PBEsol+D3 predicts that In2Ga2SSe3 (P3m1) (-3% uniaxial strain along [11-20]) has a volume of 25.3 Å³/atom.
PET-OMat-S (machine-learned potential) predicts that Ru2CuNi (Pmmm) has a volume of 12.7 Å³/atom.
DFT (PBE) gives Cd3Ga2SnO8 (Cm) (+1% (100) biaxial strain) a volume of 13.5 Å³/atom.
SevenNet-l3i5 (machine-learned potential) gives In3NAs2 (Immm) a volume of 20.3 Å³/atom.
MACE-MPA-0+D3(BJ) (machine-learned potential) predicts that K3Ca2SbO6 (Fddd) (under uniaxial strain of -3.6% in the [010] direction) has a volume of 14.7 Å³/atom.
PET-OMAD-S (machine-learned potential) gives ordered Sn0.3Ge0.3Si0.4 (Imm2) a volume of 24.8 Å³/atom.
DFT (PBEsol) predicts that LiHS (Pmc21) has a volume of 15.2 Å³/atom. In experiments on it, the volume is 15.81 Å³/atom (diffraction).
rSCAN gives γ-triphosphorus pentanitride (-2.4% (001) biaxial strain) a volume of 8.9 Å³/atom. Experimentally, unstrained P3N5 (Imm2) has a volume of 9.25 Å³/atom (diffraction).